DFT results

Calculations on MgSn2F6 (magnesium tin fluoride) (C2, No. 5) with r2SCAN+rVV10 yield an energy of formation of -2.86 eV/atom.
Calculations on the K-Pt compound KPt2 (Fd-3m, No. 227) with DFT-PBE yield an energy of formation of -0.19 eV/atom.
With DFT-PBE, we obtain for RbMnCrF6 (rubidium manganese chromium fluoride) (F-43m, No. 216) an energy of formation of -2.60 eV/atom.
Calculations on scandium(III) fluoride (ScF3) (Fd-3m, No. 227) with DFT-r2SCAN yield an energy of formation of -4.23 eV/atom. As measured, ScF3 (Pm-3m) has a formation enthalpy of -1629.2 kJ/mol (298 K).
Calculations on Mn2RbSbS (I4mm, No. 107) with DFT-r2SCAN yield an energy of formation of -0.81 eV/atom.
With DFT-r2SCAN, we obtain for NiAs-type SnCu (P6_3/mmc, No. 194) an energy of formation of 0.01 eV/atom.
With r2SCAN+U, we obtain for LuCaO2Cl (P2/m, No. 10) an energy of formation of -3.42 eV/atom.
Calculations on RaNa2SiO4 (I-42m, No. 121) with DFT-r2SCAN yield an energy of formation of -2.63 eV/atom.
With r2SCAN+rVV10, we obtain for TlCu2Se2 (thallium copper selenide) (I4/mmm, No. 139) an energy of formation of -0.31 eV/atom. In experiments on it, the formation enthalpy is -118.6 kJ/mol, or -0.2459 eV/atom (298 K, EMF of cells with a Cu+ solid electrolyte).
With DFT-PBE, we obtain for Li3CuS2 (P-4m2) an energy of formation of -1.04 eV/atom.
With DFT-r2SCAN, we obtain for the Ni-In-Ga compound Ni3In2Ga (P6/mmm, No. 191) an energy of formation of -0.24 eV/atom.
With DFT-r2SCAN, we obtain for 2H-NbLiSe2 an energy of formation of -1.24 eV/atom.